How well do first-principles methods describe C6H14CuN4O12 (P-1)?

Volume: experiment: 9.05 Å³/atom (148 K, diffraction) | calculated: r²SCAN+D3(BJ) 8.735 Å³/atom; rVV10 8.959 Å³/atom; r²SCAN+rVV10 8.58 Å³/atom